[WC] ordered In0.8Ga0.2As in Cm, No. 8, neutral Vac_{As} center (next to 1 Ga and 3 In), 30-atom cell (remark: doubtful): net μ_spin per cell = 0.302 μ_B, max. atomic spin moment ms = 0.082 μ_B
[MACE-MPA-0 (machine-learned potential)] Mg4GeSiO8 in P3m1, No. 156: polycrystalline shear modulus in the Voigt-Reuss-Hill approximation = 57.23 GPa, polycrystalline Young's modulus (Hill) = 145.8 GPa, C11 = 153.3 GPa, C12 = 73.49 GPa, C13 = 58.09 GPa, C33 = 311.9 GPa
[r²SCAN] RhAl2 in Fm-3m, No. 225, Ni_{Al} center, 1 in 16: unit-cell edge length a = 5.805 angstrom, ⟨dNN⟩ (dopant site, 4-fold coordination) = 2.464 angstrom, change in average atomic volume = -1.097 %
[PBE+D3(BJ)] BiSb3STe5 in Cm, No. 8: unit-cell edge length a = 15.04 angstrom, lattice constant b = 4.187 angstrom, cell parameter along the c axis = 9.738 angstrom, calculated density = 6.766 g/cc, mean distance to the closest neighbouring atom = 2.828 angstrom, β (conventional cell) = 95.06 degrees
[RPBE] Hf2SnSO5, freestanding sheet (remark: doubtful): CBM depth below vacuum = 4.1 eV
[GGA-PBE] ordered Ge0.4Si0.6O2 in C2, No. 5, Al_{Ge} center, 1 in 4: unit-cell edge length a = 10.55 angstrom, lattice constant b = 10.47 angstrom, cell parameter along the c axis = 7.905 angstrom, ⟨dNN⟩ (dopant site, 4-fold coordination) = 1.753 angstrom, change in average atomic volume = 2.636 %
[GGA-PBE] BaSrF2Cl2 in Imma: electron band mass = 0.59 m₀
[LAK] Fe3InC in Pm-3m, No. 221: magnetic moment per atom = 1.3 μ_B/atom
[r²SCAN] In2GaAlO6 in P-6m2, No. 187, neutral Al_{In} center, 30-atom cell, from the pure elements (remark: doubtful: it includes the strain energy of another functional's geometry): E_f = -2.5 eV
[GGA-PBEsol] alpha-PbO2-type GeO2 in Pbcn, No. 60, neutral Vac_{Ge} center, 24-atom cell: average nearest-neighbor outward relaxation at the defect site = 0.078 angstrom, max. displacement of host atoms = 0.149 angstrom
[GGA-PBEsol] B33 ZrNi (010) in Cmcm, No. 63, 9.9 Å film: vacuum work function = 3.7 eV
[GGA-PBE] TiCrH (110) in Amm2, No. 38, 5.0 Å film (remark: doubtful: it includes the strain energy of another functional's geometry): surface energy σ = 1.9 J/m²
[GGA-PBEsol] Ba2SrTi3O9 in Pm, No. 6, neutral Vac_{O} center (site 1 of 9), 30-atom cell (remark: doubtful: differences from other cells or methods may come from unequal k-meshes, smearings or other settings): max. atomic spin moment ms = 0.000 μ_B
[r²SCAN] ZnSiN2 in R-3m, No. 166, Al_{Zn} center, 1 in 7: unit-cell edge length a = 2.838 angstrom, cell parameter along the c axis = 14.79 angstrom, ⟨dNN⟩ (dopant site, 6-fold coordination) = 2.111 angstrom, change in average atomic volume = 0.375 %
[GGA-PBEsol] Zn2SeTe in P3m1 (remark: without LO-TO splitting): ω_max(Γ) = 213 cm⁻¹
[GGA-PBEsol] fcc In: bulk modulus B = 44 GPa; vs observed: In (I4/mmm): bulk modulus 41.8 GPa (synchrotron powder X-ray diffraction to 56 GPa)
[GGA-PBEsol] Fe3Co2Ni in P4/mmm, No. 123: magnetic moment per atom = 2.1 μ_B/atom
[r²SCAN] BaMg2Bi2 in P-3m1, No. 164, Sn_{Bi} center, 25% Sn: unit-cell edge length a = 4.833 angstrom, cell parameter along the c axis = 8.412 angstrom, ⟨dNN⟩ (dopant site, 4-fold coordination) = 2.953 angstrom, change in average atomic volume = -0.420 %
[revPBE+D3(BJ)] CaGe2O5 in P-1, No. 2 (remark: doubtful: it includes the strain energy of another functional's geometry): enthalpy of formation = -2.1 eV/atom
[GGA-PBEsol] ordered Ge0.25Si0.75O2 in P-4, No. 81: unit-cell edge length a = 4.955 angstrom, cell parameter along the c axis = 7.425 angstrom
[GGA-PBEsol] B2 RuSi, neutral C_{i} center, 32-atom cell (remark: doubtful): DOS within ~0.4 eV of EF = 0.279 states/eV per atom
[r²SCAN] In2Al2P3As in Pmm2, No. 25, Ge_{Al} center (next to 4 P), 1 in 8: substitutional energy = 2.4 eV
[PW91] ordered Sn0.125Si0.875 (010) in Cmm2, No. 35, 19.0 Å film, hydrogen-capped (remark: doubtful: it includes the strain energy of another functional's geometry): surface energy referenced to the bulk and molecular H2 = 0.269 J/m²
[HSE06@PBE] Ag2Se (010) in Cmcm, No. 63, 15.5 Å film: calculated min. direct gap = 1.618 eV; vs observed: bulk Ag2Se (P212121): band gap 0.07 eV (approximate)
[LAK] Li4Zn4AsP3 in P-43m, No. 215: hole effective mass (harmonic mean over directions) = 0.262 m₀
[PBE+D3(BJ)] Li3PS4 in I-42m, No. 121: calculated band gap Eg = 2.8 eV
[GGA-PBE] Al2Ge2O7 in C2/c (remark: doubtful: it includes the strain energy of another functional's geometry): enthalpy of formation = -2.2 eV/atom
[GGA-PBE] Ta3Al5 in Pmmm, No. 47: DOS within ~0.4 eV of EF = 0.494 states/eV per atom
[GGA-PBEsol] MoAs in P63/mmc, P substituting for As, 6.25% P: DOS within ~0.4 eV of EF = 0.474 states/eV per atom
[r2SCAN+D3(BJ)] SrZn2N2 (110) in P2/m, No. 10, 5.1 Å film (remark: doubtful: it includes the strain energy of another functional's geometry): surface energy σ = 0.4 J/m²
[GGA-PBEsol] ScBiAl2O6 in R3, No. 146, neutral Vac_{Al} center (site 2 of 2), 40-atom cell: calculated largest energy gap near the Fermi level = 3.217 eV, calculated E_gap (HOMO-LUMO) = 0.000 eV
[PBE0@PBE] Al4GeO8 in C2/m, (001) surface, 7.6 Å film: CBM depth below vacuum = 3.9 eV